First-principles data

Q: What does PBEsol give for scheelite-type NaO4I (space group I4_1/a, tetragonal) (biaxial ε∥ = +1%, (001) plane) (remark: without LO-TO splitting)?
A: The ω_max(Γ) is 810 cm⁻¹.
Measurements on unstrained NaO4I (I41/a) find a highest zone-centre phonon of 847.3 cm⁻¹ (powder, 293 K, Raman).